formula & symmetry & case & method & remark & result & measured \\
\hline
ZnMgSe2 & #156 & -1% biaxial strain parallel to (0001) & revTPSS & - & average electron effective mass 0.15 m₀ & - \\
Ge5C3 & #215 & - & PET-OMAD-S (machine-learned potential) & - & Voigt–Reuss–Hill shear modulus 87.83 GPa; Young's modulus E in the Hill approximation 215.7 GPa; maximum zone-centre phonon frequency ω_max of the modelled cell 626.3 cm-1; enthalpy of mixing ΔH_mix with respect to pure Fd-3m germanium and Fd-3m carbon 565.0 meV/atom; Poisson's ratio from the Hill-averaged bulk and shear moduli 0.228; estimated Vickers hardness (empirical correlation) 13.26 GPa & - \\
Al3P2Sb & #119 & using the Ga3P2Sb cell parameters & HSE06@PBE & - & calculated min. direct gap 1.824 eV & - \\
zinc-blende CdTe & F-43m & +3% biaxial strain in the (001) plane & DFT-PBE & - & energy difference ΔE with respect to the unstrained lattice 7.284 meV/atom; mean in-plane normal stress in the tension-positive convention 1.047 GPa & - \\
TiSiC2 & #156 & ε = +2% along [0001], all other strain components zero & DFT (LDA) & doubtful & average electron effective mass 0.26 m₀ & - \\
NiTiSi & #216 & - & DFT-PBEsol & without LO-TO splitting & highest-frequency Γ mode without LO–TO splitting 344 cm-1 & - \\
face-centered cubic palladium & - & - & GFN1-xTB (tight binding) & - & volume per atom 15.8 Å³/atom & volume = 14.71 Å³/atom (diffraction) \\
Be2MgN2 & #164 & ε = +1% along [0001], all other strain components zero & PBE0 & - & calculated Eg 6.03 eV & - \\
titanium monoxide & #187 & - & r²SCAN+rVV10 & - & volume per atom 9.6 Å³/atom & TiO (Fm-3m): volume = 9.89 Å³/atom (diffraction) \\
AlGa2InAs4 & #115 & - & SCAN & - & average electron effective mass 0.05 m₀ & - \\
rock-salt barium sulfide & #225 & external pressure of 6 GPa & PBE0 & - & calculated Eg 3.64 eV & BaS (rock salt, Fm-3m) at ambient pressure: band gap = 3.8 eV (indirect) \\
B32 ZnLi & - & +5.4% [001]/[110] shear strain & DFT-PBE & - & N(E) within ~0.2 eV of EF 0.316 states/eV per atom; mean Fermi velocity ⟨vF⟩ 9.854 10⁵ m/s; energy difference ΔE with respect to the unstrained lattice 6.227 meV/atom; tangential stress 2.565 GPa & - \\